r2SCAN+rVV10 gives trigonal silicon dioxide (P3121, No. 152) a calculated electronic band gap of 6.60 eV. When it is measured, the band gap is 9.0 eV (quartz, approximate). DFT (r2SCAN) gives monoclinic Al8Co2Fe2Hf (C2/m, No. 12) a magnetic moment of 0.00 μB per atom. r2SCAN+rVV10 predicts that AuGaZrO4 (C2/c) has an atomic volume of 12.7 Å^3/atom. r2SCAN+rVV10 predicts that triclinic Cl7PrZr (P-1, No. 2) has a volumetric mass density of 2.85 g/cc and a formation energy with respect to competing phases of 62 meV atom⁻¹. r2SCAN+rVV10 predicts that the (41-1) surface of Mn3Te2Cl4 (P21/c) has an E_surf of 0.37 J m⁻². r2SCAN+DMFT at 600 K, paramagnetic predicts that rhombohedral Ni4O14PbTl3 (R-3m, No. 166) has a maximum root-mean-square z component of the instantaneous local moment in DMFT of 2.83 μB and a max. long-lived local moment mz (DMFT, PM phase) of 2.79 μB. DFT (r2SCAN) gives rhombohedral MgNaO6ScW (R3, No. 146) a bulk modulus K of 134 GPa. DD-RSH-CAM with spin-orbit coupling gives ilmenite-type silver antimonate a calculated electronic band gap of 3.29 eV. Measurements on it find a band gap of 2.5 eV (ilmenite, ceramic, 300 K, spectroscopic ellipsometry). r2SCAN, by a search for non-collinear orders predicts that monoclinic Fe3La2O7 (P21, No. 4) has a total magnetic moment allowing for noncollinear order of 0.00 μB per formula unit. r2SCAN+rVV10 predicts that rhombohedral As2Ni2Zn (R-3m, No. 166) has a magnetic moment of 0.00 μB per atom. r2SCAN+rVV10 predicts that trigonal BaCa2P2 (P-3m1, No. 164) has a shear modulus of 25 GPa and a Young's modulus of 63 GPa. r2SCAN+rVV10 predicts that orthorhombic La2S5Ti (Pnma, No. 62) (treated as non-magnetic) has a volumetric mass density of 4.82 g/cc and a cohesive energy of 5.75 eV atom⁻¹. DFT (r2SCAN) predicts that orthorhombic MnNiSc (Imma, No. 74) has a shear modulus of 65 GPa and a Young's modulus of 164 GPa. DFT (r2SCAN) predicts that tetragonal CaLa2Te4 (211) (I-42d, No. 122) (remark: perhaps lowered by a distortion) has an E_surf of 0.48 J m⁻². DFT (r2SCAN) predicts that rhombohedral indium (R-3m, No. 166) has a magnetic moment of 0.00 μB per atom. HSEsol predicts that rhombohedral AlIrLi2PtSnZr2 (R3m, No. 160) has an E_f of -0.99 eV atom⁻¹. DFT (r2SCAN) predicts that cubic Fe3Ni24Si5 (Pm-3m, No. 221) has a shear modulus of 106 GPa and a Young's modulus of 276 GPa. DFT (r2SCAN) predicts that cubic CoFe3N4 (P-43m, No. 215) has a bulk modulus K of 158 GPa. r2SCAN+rVV10 gives ScZr2NbFe8 (P3m1) an E_f of -0.15 eV atom⁻¹. DFT (r2SCAN) predicts that tetragonal Fe8Pd9Pt9 (P4/m, No. 83) has a volumetric mass density of 14.05 g/cc, a formation energy with respect to competing phases of 7 meV atom⁻¹, a cohesive energy of 5.06 eV atom⁻¹ and a DOS at the Fermi level of 0.62 per eV per atom. r2SCAN+rVV10 gives rhombohedral Pb3S4Zn2 (R-3m, No. 166) an E_f of -0.48 eV atom⁻¹. DFT (r2SCAN) predicts that rhombohedral NaO3Ru (R-3c, No. 167) has a calculated electronic band gap of 0.37 eV. r2SCAN+rVV10 predicts that triclinic In2SiTe5 (P-1, No. 2) has a calculated electronic band gap of 0.87 eV. r2SCAN+U gives orthorhombic Cu2Ni2O5 (Pna21, No. 33) an E_f of -0.95 eV atom⁻¹.